Computed values

Formula  Space group  Case  observed  Method  Remark  Result
hexagonal SbVAs2F2  P-6m2, hexagonal  biaxial ε∥ = -3%, (0001) plane  -  PBE+D3(BJ)  -  N(E) within ~0.2 eV of E$_{F}$ 0.369 states/eV per atom; strain-induced change in total energy 21.51 meV per atom; mean in-plane normal stress in the tension-positive convention -7.058 GPa
Ba$_{2}$ZrTiO$_{6}$  Pmm2, #25  under 6 GPa  -  GLLB-SC  -  theoretical smallest valence-to-conduction band gap at the same k-point 4.667 eV
InGaZnO4  R3m  +2% uniaxial strain along [11-20]  -  PBEsol  doubtful  hole effective mass (harmonic mean over directions) 1.010 mₑ
LuTaO$_{4}$  P$\bar{4}$m2, #115  -  -  LDA  -  formation energy -3.6 eV per atom
Na$_{3}$AgO$_{3}$  P4$_{2}$/mnm, #136  -  -  SevenNet-l3i5 (machine-learned potential)  -  lowest zone-center optical phonon frequency (negative if imaginary) 58.62 1/cm
2H-SiC  -  [11$\bar{2}$0] axis strained by -2.25%, remaining dimensions unchanged  unstrained SiC (6H, P63mc): electron mass = 0.61 m_e  GFN1-xTB (tight binding)  -  m$_{e}$* 0.54 mₑ
tetrataenite (NiFe)  -  -  -  PBE  -  lowest zone-center optical phonon frequency (negative if imaginary) 203.6 1/cm
Tl$_{3}$GeF$_{7}$  P4/mbm, #127  biaxially strained by +0.8% in the (001) plane  -  r2SCAN  -  unit-cell parameter a 8.012 Å; c-axis lattice parameter 5.892 Å; crystal density 7.189 g cm⁻³; mean distance to the closest neighbouring atom 2.179 Å; shortest Ge–X distance (X in the first shell) 1.810 Å; d$_{max}$ from Ge to its first coordination shell 1.811 Å
GaAlS$_{3}$  Cm, #8  -  -  PBEsol  -  m$_{e}$* 0.55 mₑ
MoGeSi  I4mm, #107  biaxially strained by +1% in the (001) plane  -  PBE  doubtful  N(E) within ~0.2 eV of E$_{F}$ 0.129 states/eV per atom
Ba2PCl  R-3m  +3% biaxial strain in the (10-10) plane  -  HSE06@PBE  -  theoretical smallest valence-to-conduction band gap at the same k-point 1.845 eV
Pb$_{2}$ZrTiO$_{6}$  P4/mmm, #123  under 5 GPa  -  PBEsol  doubtful  m$_{e}$* 0.72 mₑ
KNaH$_{2}$O$_{2}$  Pm, #6  fixed RbNaH$_{2}$O$_{2}$ cell  -  GW (G0W0 from PBE)  -  theoretical electronic band gap 5.4 eV
K2NiF4-type Sr$_{2}$SnO$_{4}$  I4/mmm, #139  biaxially strained by -0.8% in the (110) plane  unstrained Sr2SnO4 (Cmce): optical gap = 4.6 eV (roughly, at an unstated temperature, by optical absorption)  mBJ  -  theoretical electronic band gap 4.5 eV
orthorhombic lanthanum chromite  -  spins antiparallel between neighbouring (110) planes  -  HSE06  -  magnetization M 0.0 μ_B/atom
MnCoPtNi  Pmmm, #47  -  -  optB88-vdW  -  magnetization M 1.1 μ_B/atom
LiAg$_{3}$Cl$_{4}$  C2/m, #12  biaxially strained by +1.5% in the (001) plane  -  HSE06@PBE  -  theoretical electronic band gap 2.9 eV
Ag$_{2}$In  P6$_{3}$/mmc, #194  under 2.5 GPa  -  PBE  -  N(E) within ~0.2 eV of E$_{F}$ 0.242 states/eV per atom
BaCaTiZrO$_{6}$  F$\bar{4}$3m, #216  -  -  PBE  -  m$_{e}$* 0.63 mₑ
SnGe$_{6}$Si  P3m1, #156  +1.5% uniaxial strain parallel to [0001]  -  PBEsol  -  average volume per atom 24 Å3/atom
LiIrIn2  Fm-3m  -  -  PBEsol  -  B$_{0}$ 119 GPa
Al$_{2}$AsSb  P$\bar{4}$m2, #115  -  -  MACE-MPA-0 (machine-learned potential)  -  elastic modulus C$_{44}$ 38.31 GPa
Sc$_{5}$Al$_{2}$N$_{7}$  R$\bar{3}$m, #166  -  -  PBE  -  average volume per atom 11 Å3/atom
Cs2FeCdC6N6  Fm-3m  -  -  PBEsol  doubtful: it includes the strain energy of another functional's geometry  formation energy -0.1 eV per atom